{"compound": "GaS", "system": "two-dimensional crystal, bilayer, 180° twist, S on top of S", "method": "PBE+D3(BJ)", "cell parameter a [Å]": 3.603, "avg. NN distance r_NN [Å]": 2.356, "thickness excluding van der Waals radii [Å]": 13.01, "spacing d between monolayer centers in the bilayer [Å]": 8.343}
{"compound": "ordered CdS₀.₅Se₀.₅", "space_group": "P3m1", "method": "DFT-PBEsol", "cell parameter a [Å]": 4.216, "c [Å]": 6.883, "volumetric mass density [g cm⁻³]": 5.265, "avg. NN distance r_NN [Å]": 2.555, "mean S–neighbor distance (4 nearest neighbors) [Å]": 2.545}
{"compound": "C15 HfNi₂", "space_group": "Fd3̄m", "method": "DFT-PBE", "cell parameter a [Å]": 6.923, "volumetric mass density [g cm⁻³]": 11.85, "avg. NN distance r_NN [Å]": 2.588, "mean Ni–neighbor distance (6 nearest neighbors) [Å]": 2.447, "measured": "a = 6.906 Å (diffraction)"}
{"compound": "SnGeSeTe", "space_group": "P4mm", "method": "DFT-PBEsol", "cell parameter a [Å]": 4.187, "c [Å]": 6.151, "volumetric mass density [g cm⁻³]": 6.128, "avg. NN distance r_NN [Å]": 2.771, "mean nearest-neighbour distance of Se [Å]": 2.567}